First-principles data

Calculations on Ba₂ScNbO₆ in P4/mmm (uniaxially strained by +0.5% along [110]) with r2SCAN meta-GGA yield a mean strain normal to the load axis of -0.122 %.
Calculations on GaAl₃N₄ in P4̄3m (under 4 GPa pressure) with GW (G0W0@PBE) yield a theoretical direct band gap of 4.798 eV. When Al0.75Ga0.25N (alloy, wurtzite, P63mc) is measured, the band gap is 5.25 eV (film, 300 K, deep-UV photoluminescence).
Calculations on WSnS₃Se in P3m1 with vdW-DF-C09 yield a DOS within ~0.2 eV of EF of 0.285 states/eV per atom.
With rSCAN, we obtain for NbMo₂ in P3̄m1 ((0001) biaxial strain, ε = +1.2%) (remark: doubtful) a Fermi velocity averaged over the Fermi surface of 7.557 10⁵ m/s.
With GGA-PBEsol, we obtain for NiAl₂B₆ in R3̄m a volume per atom of 8.2 Å3/atom.
With MACE-MPA-0 (machine-learned potential), we obtain for TaSiC₂ in P6₃mc a Hill shear modulus of 49.43 GPa, an isotropic Young's modulus in the Voigt–Reuss–Hill (VRH) scheme of 134.8 GPa, an elastic stiffness c11 of 244.8 GPa, an elastic stiffness c12 of 108.2 GPa, an elastic stiffness c13 of 139.3 GPa and an elastic stiffness c33 of 225.3 GPa.
With DFT-LDA, we obtain for InGaSeTe in R3m a bulk modulus K of 29 GPa.
Calculations on Rh5B4 in P63/mmc (+2.4% biaxial strain in the (10-10) plane) with PET-MAD-S 1.6 (machine-learned potential) yield a volume per atom of 11.0 Å3/atom. Experimentally, unstrained Rh5B4 (P63/mmc) has a volume of 10.72 Å³/atom (diffraction).
Calculations on GeVCSn in R3m with DFT-LDA yield a formation energy per atom of 0.48 eV/atom.
With GGA-PBE, we obtain for Hf2CSi in Pmm2 a DOS within ~0.2 eV of EF of 0.393 states/eV per atom and a Fermi velocity averaged over the Fermi surface of 2.903 10⁵ m/s.
Calculations on Tm₅Fe₉P₇ in Amm2 with GGA-PBE yield a formation energy per atom of -0.72 eV/atom.
Calculations on BaAl2ZrO6 in P4/mmm with GGA-PBEsol yield a formation energy per atom of -2.98 eV/atom.
Calculations on YIn₂Ga₉N₁₂ in P1 ((010) biaxial strain, ε = +3%) with GGA-PBE yield an electron effective mass m* of 0.11 m₀.
With GGA-PBEsol, we obtain for CsInO2 in P63/mmc (at 4 GPa) a static dielectric constant of 11.8.
Calculations on Pb₆ZnS₇ in R3̄m with r2SCAN meta-GGA yield a theoretical direct band gap of 0.580 eV.
Calculations on MnAu₄ in I4/m with GGA-PBE yield a DOS within ~0.2 eV of EF of 0.326 states/eV per atom, a spin polarization near the Fermi level of -9.65 %, a largest local spin magnetic moment μ_spin of 3.984 Bohr magnetons, an isotropically averaged Drude plasma energy of 6.481 eV, an ab-plane unscreened plasma frequency of 6.594 eV and an unscreened plasma frequency along c of 6.248 eV. When it is measured, the ordered moment is 4.15 μB (for Mn).
With rVV10, we obtain for Mo4S5Se3 in Pm (Pm order with 55% unlike pairs) (remark: doubtful: it includes the strain energy of another functional's geometry) an energy relative to the Pm ordering with 50% unlike pairs of -1.338 meV per atom.
Calculations on Zn₄SnSiO₈ in P2/m with GGA-PBE yield a lattice parameter a of 5.106 Å, a lattice parameter b of 3.016 Å, a lattice parameter c of 9.726 Å, a ρ_calc of 5.950 g/cm3, an average nearest-neighbour interatomic distance of 1.937 Å and a lattice parameter β (conventional cell) of 92.38 °.
Calculations on SnSi11 in Cm (-2.25% uniaxial strain along [001]) with GGA-PBE yield a longest Si–X distance (X = first-shell neighbor) of 2.554 Å and a mean strain normal to the load axis of 0.457 %.
Calculations on CO₂ in Fd3̄m with PBEsol+U yield a volume per atom of 10.4 Å3/atom. Measurements on CO2 (Pa-3) find a volume of 14.82 Å³/atom (150 K, diffraction).
With GFN1-xTB (tight binding), we obtain for SiGe in Cm ((001) biaxial strain, ε = +2%) a theoretical band gap of 0.20 eV. Experimentally, Si0.5Ge0.5 (alloy, amorphous) has an optical gap of 1.43 eV (film, hydrogenated a-Si,Ge:H, about 50 at.% Ge, magnetron sputtered, Tauc plot).
Calculations on LaIrIn5 in P4/mmm (-0.8% biaxial strain in the (001) plane) with GGA-PBEsol yield a volume per atom of 23.3 Å3/atom.
With DFT-LDA, we obtain for CdSnSeTe in P6̄m2 a DOS within ~0.2 eV of EF of 0.290 states/eV per atom.
With GGA-PBEsol, we obtain for CaYScO4 in I4mm a harmonic mean of the directional hole effective masses of 1.341 m₀.
Calculations on ZrTa in Cmmm with GGA-PBEsol yield a lowest zone-centre optic mode frequency (negative when imaginary) of 26.89 cm-1.
Calculations on Al₂S₃ in R3 with GGA-PBEsol yield a lowest zone-centre optic mode frequency (negative when imaginary) of 78.53 cm-1, an orientationally averaged electronic relative permittivity εr,∞ of 5.333, a n_avg (long-wavelength limit, mean over directions) of 2.309 and a birefringence (ne − no) of 0.045.
With GGA-PBE, we obtain for Li₂Co₃NbO₈ in R3̄m (uniaxially strained by -2% along [11̄00]) (remark: doubtful) an electron effective mass m* of 1.26 m₀.
Calculations on TiPtS₄ in P2/m with PBE+D3(BJ) yield a Hill shear modulus of 28.91 GPa, an isotropic Young's modulus in the Voigt–Reuss–Hill (VRH) scheme of 71.33 GPa and a VRH Poisson's ratio of 0.234.
With GGA-PBEsol, we obtain for Sn₂Ge₃Se₅ in C2/m ((001) biaxial strain, ε = +1%) a lattice parameter a of 13.59 Å, a lattice parameter b of 4.074 Å, a lattice parameter c of 9.805 Å, a ρ_calc of 5.970 g/cm3, an average nearest-neighbour interatomic distance of 2.793 Å and a d_min(Sn–first shell) of 2.859 Å.
Calculations on FeCo₅Pd₂ in P3m1 with EAM (force field) yield a lowest zone-centre optic mode frequency (negative when imaginary) of 42.60 cm-1.
Calculations on GeSi₅ in P3m1 with GGA-PBEsol yield an elastic stiffness c33 of 186.7 GPa, an elastic stiffness c44 of 54.58 GPa, a VRH Poisson's ratio of 0.225, a HV (empirical estimate) of 9.122 GPa, a longitudinal sound speed in the polycrystalline material of 7.685 km s⁻¹ and a transverse wave speed cT in a polycrystalline solid of 4.578 km s⁻¹.
With r2SCAN+D3(BJ), we obtain for AlB₅N₃P₃ in P3m1 a ρ_calc of 3.130 g/cm3, an average nearest-neighbour interatomic distance of 1.729 Å, a lattice parameter a of 2.785 Å, a lattice parameter c of 17.07 Å and a mean distance between the Al site and its first-shell neighbors of 1.975 Å.